Computed values

Task: estimate the LDA result for h-BN [No. 194] (+3% [112̄0] uniaxial strain).
Answer: calculated smallest direct gap 3.277 eV
Experimentally, BN (hexagonal layered, P63/mmc) has a smallest direct gap of 6.36 eV (film, 300 K, photocurrent excitation spectroscopy).

Q: What does PBE+D3(BJ) give for chalcopyrite ZnGeAs2 [I-42d] (-0.5% biaxial strain in the (110) plane) (remark: doubtful: the gap is so narrow that the bands may be crossed or inverted)?
A: The calculated smallest direct gap is 0.052 eV.
In the lab, unstrained ZnGeAs2 (chalcopyrite, I-42d) shows a band gap of 1.15 eV (at Γ).

Q: What does B3LYP give for trigonal La₂YLuO₆ [No. 156] (-1% isotropic strain within the (0001) plane)?
A: The calculated smallest direct gap is 5.556 eV.

Q: What does HSE06@PBE give for monoclinic Ge₃Si₃N₈ [No. 6] (-0.75% [010] uniaxial strain)?
A: The calculated smallest direct gap is 4.925 eV.

Q: What does GFN1-xTB (tight binding) give for monoclinic SiGe [No. 8] (+2% isotropic strain within the (001) plane)?
A: The calculated smallest direct gap is 0.400 eV.

Q: What does PBE give for Ge2SbVO6 [Amm2]?
A: The calculated smallest direct gap is 1.667 eV.

Q: What does PBE0@PBE give for tetragonal InGa₃Al₂P₆ [No. 115]?
A: The calculated smallest direct gap is 2.783 eV.

Q: What does PBE0@PBE give for 3R-MoS2 [R3m] (at 2 GPa)?
A: The calculated smallest direct gap is 2.988 eV.

Task: estimate the HSE06 result for hexagonal SiO₂ [No. 180] (+3% [11̄00] uniaxial strain).
Answer: calculated smallest direct gap 7.527 eV
As measured, unstrained SiO2 (P42/mnm) has an optical gap of 8.75 eV (single crystal, 290 K, optical absorption threshold).

Task: estimate the vdW-DF-cx result for hexagonal WSSe [No. 187] (-2% isotropic strain within the (0001) plane).
Answer: calculated smallest direct gap 1.366 eV
Experimentally, WSSe (alloy, P63/mmc) has an optical gap of 1.77 eV (1 layer, micro-photoluminescence peak).

Q: What does revTPSS give for orthorhombic GaVS₄ [No. 63]?
A: The calculated smallest direct gap is 0.693 eV.

Q: What does HSE06 give for InP (+2% biaxial (001) strain at constant perpendicular cell length)?
A: The calculated smallest direct gap is 1.023 eV.
Measurements on unstrained InP (zincblende, F-43m) find a band gap of 1.34 eV (300 K, direct).